First-principles data

According to EAM (force field), AgCuAl₂ (#187) (remark: doubtful: it relaxed to a cell whose proportions differ from the given one's by over 8%; without LO-TO splitting) has a top zone-centre optical mode of 275 cm⁻¹.

According to GGA-PBE, K₂TaSbO₆ (#225) has a static dielectric constant of 21.2.

According to GGA-PBEsol, Sr₂BiNbO₆ (#25) has a mean atomic volume of 16.6 A^3/atom.

At the vdW-DF2 level, AgBi (P4/mmm) shows an in-plane ρλ product of 10.53 10⁻¹⁶ Ω m² and an out-of-plane (c-axis) ρλ product of 14.50 10⁻¹⁶ Ω m².

At the HSE level, ordered Hg₀.₇₅Zn₀.₂₅Te (#65) shows a calculated bandgap of 0.00 eV.

At the RPBE level, Co₃NiSi₈ (#65) shows an electronic density of states near the Fermi level (within about 0.4 eV) of 0.269 states/eV per atom.

According to HSE06@PBE, ordered PbGe₀.₅Si₀.₅O₄ (#12) (using the Sn₂GeSiO₈ cell parameters) has a calculated bandgap of 2.61 eV.

At the revPBE+U+D4 level, Mg₂ZnO₃ (#164) shows a static dielectric constant of 9.9.

At the rev-vdW-DF2 level, ordered SnTe₀.₅Se₀.₅ (#123) (using the Pb₂TeSe cell parameters) shows a modulus of rigidity (Hill average) of 24.58 GPa, an E_Hill of 59.34 GPa, an elastic stiffness coefficient c11 of 64.84 GPa, an elastic stiffness coefficient c12 of 32.47 GPa, an elastic stiffness coefficient c13 of 3.63 GPa and an elastic stiffness coefficient c33 of 94.57 GPa.

According to PBE+U, ordered PbHf₀.₅Ti₀.₅O₃ (#225) has an elastic stiffness coefficient c44 of 70.28 GPa.

According to AM05, fcc Ir (Fm-3m) has an electronic density of states near the Fermi level (within about 0.2 eV) of 0.936 states/eV per atom and an average band velocity magnitude at E_F of 7.737 10⁵ m/s.

According to GGA-PBEsol, CdHg4S5 (R3m) (-2.4% biaxial strain in the (0001) plane) has an a-axis length of 4.050 Å, a lattice constant c of 51.92 Å, a mass density of 7.261 g/cm³, a mean nearest-neighbour distance of 2.511 Å, a min. S–1NN distance of 2.507 Å and a longest center-to-vertex distance in the S coordination polyhedron of 2.529 Å.

At the PET-OMat-S (machine-learned potential) level, hcp Cu (remark: without LO-TO splitting) shows a top zone-centre optical mode of 245 cm⁻¹.

At the DFT-LDA level, ordered PbHg₀.₅Zn₀.₅S₂ (#8) (using the Cd₂HgZnS₄ cell parameters) shows a calculated bandgap of 0.55 eV.

At the r²SCAN level, Hf₈C₅ (#166) (+2% biaxial strain parallel to (0001)) shows an electronic density of states near the Fermi level (within about 0.4 eV) of 0.377 states/eV per atom, a ΔE vs. the undeformed cell of 15.36 meV atom⁻¹ and a mean biaxial stress (tension positive) of 7.914 GPa.

Experiment gives unstrained LaAlO3 (R-3c) a band gap of 5.6 eV (single crystal, optical measurement). At the revTPSS level, LaAlO3 (I4/mcm) (+2% biaxial strain in the (001) plane) shows a calculated E_g^dir of 3.793 eV.

According to GFN1-xTB (tight binding), W4SSe6Te (Cm) (-0.75% biaxial strain in the (100) plane) has a harmonic average of the effective mass of holes over crystal directions of 0.966 m₀, a ΔE vs. the undeformed cell of 1.284 meV atom⁻¹ and a mean biaxial stress (tension positive) of -1.503 GPa.

According to GGA-PBEsol, ordered Sc₀.₅Al₀.₂₅In₀.₂₅N (#25) has a mean atomic volume of 10.9 A^3/atom.

According to PBE0@PBE, Cd₅ZnS₂Se₄ (#156) has a calculated bandgap of 2.26 eV.

At the GGA-PBEsol level, a two-dimensional crystal of Fe₂AsCl (uniaxial strain of +1.6% parallel to the shortest primitive vector) (remark: doubtful) shows a work function φ of 5.25 eV.

According to PBE+D3, LiBaBi (#189) (+1% [0001] uniaxial strain) has a wavenumber of the lowest-lying optical phonon at the Brillouin zone centre (negative if imaginary) of 43.44 cm⁻¹.

At the GFN1-xTB (tight binding) level, ordered Si₀.₅Ge₀.₅ (#156) shows a mean atomic volume of 23.2 A^3/atom.

At the GGA-PBE level, CsGeI₂Br (#47) shows a mean atomic volume of 40.6 A^3/atom.

In experiments on unstrained AlN (wurtzite, P63mc), the band gap is 6.2 eV (298 K). According to PBE0, AlN (-1% [0001] uniaxial strain) has a calculated E_g^dir of 6.267 eV.